{"compound": "Ti7Rh", "space_group": "Immm, orthorhombic", "method": "vdW-DF3-opt2", "remark": "doubtful: it includes the strain energy of another functional's geometry", "E_form [eV atom⁻¹]": -0.21}
{"compound": "MnRu2As", "space_group": "Fm-3m, cubic", "method": "PET-OMat-S (machine-learned potential)", "lowest optical phonon frequency at Γ (imaginary shown as negative) [1/cm]": 167.6}
{"compound": "NpAs2", "space_group": "P4/nmm, tetragonal", "system": "neutral As vacancy defect (8-fold site), supercell size: 24 atoms, chemical potential limit: As-rich", "method": "r2SCAN", "remark": "doubtful: it includes the strain energy of another functional's geometry", "formation energy E_f [eV]": 1.08}
{"compound": "cubic perovskite BaRuO3", "method": "HSE06", "maximum atom-resolved spin moment [μB]": 1.493}
{"compound": "Mg3Y3AuCu2", "space_group": "P-62m", "system": "(10-10) surface, 12.8 Å film", "method": "r2SCAN+SOC", "electron work function [eV]": 3.11}
{"compound": "Sr2CuGa", "space_group": "R3m", "system": "Zr substituting for Sr (site 1 of 2), 1 in 14", "method": "PBEsol", "substitutional energy [eV]": 1.15}
{"compound": "MgMnBi2S4Br2", "space_group": "C2/m, monoclinic", "system": "(1 0 0) face, 12.5 Å thick layer", "method": "HSE06", "remark": "not the ground state", "conduction band minimum below the vacuum level [eV]": 3.73}
{"compound": "Ag2V4O11", "space_group": "P-1", "system": "Zr substituting for V (site 2 of 2), 1 in 8", "method": "HSE06", "remark": "doubtful: the cells may differ in a second way, such as a distortion that only some of them made, so their differences needn't come from the stated change", "calculated width of the largest electronic gap close to EF [eV]": 2.002, "calculated energy separation between the highest filled and lowest empty states [eV]": 2.002, "observed": "Ag2V4O11 (C2/m): band gap 2.0 eV (nanostructure, diffuse reflectance)"}
{"compound": "Cd10S2Te3Se5", "space_group": "Pm, monoclinic", "method": "PET-OMat-S (machine-learned potential)", "E_form [eV atom⁻¹]": -0.56}
{"compound": "Ca3AgIn2", "space_group": "P4/mmm, tetragonal", "method": "r2SCAN", "remark": "doubtful", "mean density of states in a window of roughly ±0.2 eV centred on EF [states/eV per atom]": 0.481}
{"compound": "Ru2NiCuAl4", "space_group": "Pmmm", "method": "r2SCAN", "calculated bandgap energy [eV]": 0.00}
{"compound": "TiCo2NiSi2", "space_group": "Pmn21, orthorhombic", "method": "MACE-MPA-0 (machine-learned potential)", "volume per atom [A^3/atom]": 12.0}